Calculated properties

We ran PET-OMat-S (machine-learned potential) on B2 W0.5Mo0.5 and found that its bulk modulus K is 273 GPa. When zirconium tetraiodide in P2/c is calculated with optB88-vdW, the calculated electronic band gap is 1.75 eV. When copper diphosphide in P21/c (+2.4% uniaxial strain along [010]) is calculated with GGA-PBEsol, the longest Cu bond length in the first coordination shell is 2.436 Å. When Bi2RuFeO6 in R3 (-1% biaxial strain in the (0001) plane) is calculated with PET-OMat-S (machine-learned potential), the atomic volume is 13.2 Å³ per atom. When In2Ga2Se3Te in P3m1 is calculated with PBE+D3(BJ), the lattice parameter along the a axis is 3.970 Å, the c lattice constant is 16.37 Å, the volumetric mass density is 5.452 g/cm^3 and the mean nearest-neighbour (NN) spacing is 2.605 Å. We ran PET-OMat-S (machine-learned potential) on C1 La5 Pb3 in P63/mcm (remark: without LO-TO splitting) and found that its highest-frequency Γ mode without LO–TO splitting is 421 cm⁻¹. We ran MACE-MPA-0 (machine-learned potential) on Ga1 In1 S6 Sc2 in P-6m2 (remark: without LO-TO splitting) and found that its highest-frequency Γ mode without LO–TO splitting is 385 cm⁻¹. When silica in Fddd (+3.6% uniaxial strain along [001]) is calculated with SevenNet-l3i5 (machine-learned potential), the elastic strain energy is 5.300 meV per atom and the σ (uniaxial, tension positive) is 3.560 GPa. When Mo1 N2 Nb1 in P-6m2 is calculated with PET-OMAD-S (machine-learned potential), the lowest q = 0 optical phonon frequency ν_opt (minus sign if imaginary) is 178.8 cm⁻¹. When NbOCl3 in P42/mnm (at 1.5 GPa) is calculated with rSCAN, the calculated minimum vertical band gap is 2.722 eV. We ran PET-OMAD-S (machine-learned potential) on Au1 C6 in P6/mmm (at 9 GPa) and found that its atomic volume is 10.1 Å³ per atom. We ran GGA-PBE on Hf1 Sn1 Te4 in I-4 (remark: doubtful: the gap is so narrow that the bands may be inverted) and found that its direction-averaged hole mass mh (harmonic mean) is 0.493 mₑ. We ran revPBE on WTiO4 in Cmmm (+1% biaxial strain in the (010) plane) and found that its atomic volume is 11.4 Å³ per atom. When monoclinic yttrium niobate is calculated with SevenNet-0 (machine-learned potential), the relative energy E_rel (reference: P2/c structure) is -3.33 meV per atom. We ran GGA-PBEsol on a free-standing 2D crystal of platinum ditelluride and found that its mean nearest-neighbour (NN) spacing is 2.685 Å, its distance between the outermost atomic planes is 2.771 Å, its lattice parameter along the a axis is 3.983 Å and its mean bond length between the Pt site and its 6 nearest neighbours is 2.685 Å. When sodium antimonate in R-3 (on the lattice of NaBiO3) is calculated with GGA-PBE (remark: doubtful), the direction-averaged hole mass mh (harmonic mean) is 5.243 mₑ. We ran GGA-PBE on ScInN2 in R-3m (at 6 GPa) and found that its lattice parameter along the a axis is 3.250 Å, its c lattice constant is 15.57 Å, its volumetric mass density is 6.568 g/cm^3, its mean nearest-neighbour (NN) spacing is 2.262 Å, its smallest first-neighbour distance of scandium is 2.242 Å and its longest Sc bond length in the first coordination shell is 2.242 Å. When tantalum digermanide in Pnma (on the lattice of MoGe2) is calculated with PW91, the density of electronic states g(E) within roughly 0.4 eV on either side of the Fermi level is 0.457 states/eV per atom. When ordered Cd0.25Zn0.75S in P-43m is calculated with GGA-PBEsol, the enthalpy of formation is -0.75 eV per atom. We ran PBE+U on Ba1 Mn1 O4 Y1 in Pnma and found that its lattice parameter along the a axis is 6.748 Å, its b-axis lattice constant is 5.704 Å and its c lattice constant is 10.04 Å. When lithium hexafluoroantimonate in R-3 is calculated with GGA-PBEsol, the electron effective mass is 1.03 mₑ. When Ba2 Bi1 S6 Ta1 in Fm-3m (at 8 GPa) is calculated with GGA-PBEsol, the atomic volume is 23.7 Å³ per atom. We ran GGA-PBEsol on lutetium tantalate in Cmmm and found that its lowest q = 0 optical phonon frequency ν_opt (minus sign if imaginary) is -63.46 cm⁻¹, its one-third of the trace of the high-frequency dielectric tensor is 5.073 and its n∞ (orientational average) is 2.252. Experiment gives LuTaO4 (M'-type fergusonite, P2/a, P2/c) an electronic permittivity of 4.18 (ceramic, 300 K, infrared reflectivity fit). When Cu1 H3 K1 in I4/mcm (+3% biaxial strain in the (001) plane, other dimensions held) is calculated with PET-OMAD-S (machine-learned potential), the elastic strain energy is 3.499 meV per atom and the mean in-plane stress σ∥ (positive = tensile) is 1.558 GPa.